Simulation summary

With DFT-PBEsol, we obtain for hcp Fe [P63/mmc] (-0.75% biaxial strain in the (11-20) plane) a density of states N(E) averaged over approximately EF ± 0.2 eV of 1.171 states/eV per atom, an avg. Fermi velocity vF of 3.817 10⁵ m/s, a total energy per atom referenced to zero strain of 2.494 meV per atom and a direction-averaged in-plane stress σip (positive for tension) of -5.269 GPa. Calculations on CdNa2S2 [P3m1, trigonal] with DFT-PBEsol yield a theoretical band gap Eg of 0.96 eV. Calculations on Hg3Pt2Sr [P6/mmm, hexagonal] with DFT-r2SCAN (remark: without LO-TO splitting) yield a maximum zone-center phonon frequency (no LO-TO splitting) of 167 cm⁻¹. With DFT-PBEsol, we obtain for Ga2SeTe [R-3m, rhombohedral] (+4.5% shear strain between [11-20] and [1-100]) a mean distance to the closest neighbouring atom of 2.742 Å, a shortest Ga–neighbor distance in the first coordination shell of 2.708 Å and a maximum distance from Ga to its first-shell neighbors of 2.897 Å. With DFT-HSE06, we obtain for Cd2Mg2S3Se [R3m, rhombohedral] a formation enthalpy of -1.15 eV atom⁻¹. Calculations on RuW [Pmma, orthorhombic] (on the lattice of WPt) with DFT-PBEsol yield a mean distance to the closest neighbouring atom of 2.714 Å and a mean Ru-site bond distance (CN = 12) of 2.776 Å. With DFT-PBEsol, we obtain for MoP [Pnma, orthorhombic] a volume per atom of 14.2 A^3/atom. Measurements on MoP (P-6m2) find a volume of 14.35 Å³/atom (diffraction). With DFT-PBEsol, we obtain for AsCa3I2MgP [Pm, monoclinic] a volume per atom of 28.3 A^3/atom. Calculations on InPd5 [P-6m2, hexagonal] (on the lattice of Ag5In) with DFT (LDA) yield a theoretical band gap Eg of 0.00 eV. Calculations on FeLuOY2 [P4/mmm, tetragonal] (at 15 GPa) with TASK yield a magnetization M of 0.39 Bohr magnetons per atom. Calculations on Ba2BrIO [C2/m, monoclinic] (on the lattice of Sr2OBrI) with r2SCAN+D4 (remark: without LO-TO splitting) yield a maximum zone-center phonon frequency (no LO-TO splitting) of 441 cm⁻¹. Calculations on MnTe [I-4m2, tetragonal] with LDA+U yield a volume per atom of 30.8 A^3/atom. As measured, MnTe (P63/mmc) has a volume of 25.25 Å³/atom (diffraction).